First-principles data

Q: What does DFT (PBEsol) give for Ni2AuSn in #123?
A: The volume is 14 Å³/atom.

Task: estimate the hybrid DFT (HSE06) result for YAu2Sn2 in #129.
Answer: volume 23 Å³/atom

Q: What does DFT (r2SCAN) give for Sc3Au2In in #123?
A: The volume is 20 Å³/atom.

Task: estimate the HISS result for Ta3ZnN in #63 (external pressure of 2 GPa).
Answer: volume 14 Å³/atom

Q: What does MS0 give for CsRbPtC2 in #156?
A: The volume is 28 Å³/atom.

Q: What does HSE06+D3 give for C34H54Te2 in P-1?
A: The volume is 9 Å³/atom.

In experiments on SiC (R3m), the volume is 10.33 Å³/atom (diffraction).
Q: What does DFT (r2SCAN) give for 27H-SiC?
A: The volume is 10 Å³/atom.

Q: What does DFT (r2SCAN) give for Mg2PbHg4Se7 in #160 (external pressure of 1 GPa)?
A: The volume is 29 Å³/atom.

Q: What does MACE-MPA-0 (machine-learned potential) give for B4SbAsP2 in #6?
A: The volume is 14 Å³/atom.

Task: estimate the MACE-MPA-0 (machine-learned potential) result for Ca4ZnSe5 in #166.
Answer: volume 25 Å³/atom

Task: estimate the DFT (r2SCAN) result for BaAl2HfO6 in R-3.
Answer: volume 14 Å³/atom

Q: What does BEEF-vdW give for Au2AgSn in R3m?
A: The volume is 23 Å³/atom.

Q: What does MACE-MPA-0 (machine-learned potential) give for Cr2Ir in #227?
A: The volume is 13 Å³/atom.

Q: What does DFT (PBEsol) give for K3MnCl5 in #140 (nonmagnetic calculation)?
A: The volume is 26 Å³/atom.

Task: estimate the DFT (r2SCAN) result for In2Al5P3As4 in #160 (external pressure of 4 GPa).
Answer: volume 22 Å³/atom

Task: estimate the PET-MAD-S 1.6 (machine-learned potential) result for Hf3TiCr2Si4 in Amm2 (+1% uniaxial strain along [100]).
Answer: volume 16 Å³/atom

Q: What does GFN1-xTB (tight binding) give for Ir8Ni in #139 (under uniaxial strain of -1.5% in the [100] direction)?
A: The volume is 15 Å³/atom.

Experiment gives unstrained ZnS (15-layer polytype, R3m) a volume of 19.85 Å³/atom (diffraction).
Q: What does Stillinger-Weber (force field) give for 15R-ZnS in #160 (biaxially strained by +1.5% in the (0001) plane)?
A: The volume is 20 Å³/atom.

Task: estimate the r2SCAN+rVV10 result for NiTa2Cl12 in #2 (under uniaxial strain of -2.4% in the [100] direction).
Answer: volume 23 Å³/atom

Task: estimate the DFT (PBEsol) result for La2Pd4Pt2Si in #12.
Answer: volume 18 Å³/atom

Q: What does MACE-MPA-0 (machine-learned potential) give for CoNi3Ag4 in R3m?
A: The volume is 15 Å³/atom.

Task: estimate the r2SCAN+D3(BJ) result for InGa7Se5S3 in #156 (external pressure of 4.5 GPa).
Answer: volume 22 Å³/atom

Q: What does DFT (r2SCAN) give for AgAuCu4 in #12?
A: The volume is 14 Å³/atom.

Q: What does DFT (PBEsol) give for Ta4VMn5 in #123 (biaxially strained by +1% in the (001) plane)?
A: The volume is 14 Å³/atom.

Task: estimate the r2SCAN+rVV10 result for CdSnSSe in #25.
Answer: volume 24 Å³/atom

Task: estimate the PBE+U result for CuCoVO4 in Cmcm.
Answer: volume 11 Å³/atom

Q: What does hybrid DFT (HSE06) give for TiBi in P213?
A: The volume is 21 Å³/atom.

Q: What does r2SCAN+D3(BJ) give for ScInTe3 in #36?
A: The volume is 33 Å³/atom.

Q: What does DFT (PBEsol) give for Ta2CrFe in #221?
A: The volume is 14 Å³/atom.

Task: estimate the DFT (PBEsol) result for Hf3TiPt6 in Amm2 (+0.5% biaxial strain in the (001) plane).
Answer: volume 17 Å³/atom

Q: What does DFT (r2SCAN) give for Cs2Cu2ZrTe4 in #21 (biaxially strained by -0.75% in the (001) plane)?
A: The volume is 34 Å³/atom.

Q: What does DFT (r2SCAN) give for Mg2RuH6 in #225 (external pressure of 6 GPa)?
A: The volume is 7 Å³/atom.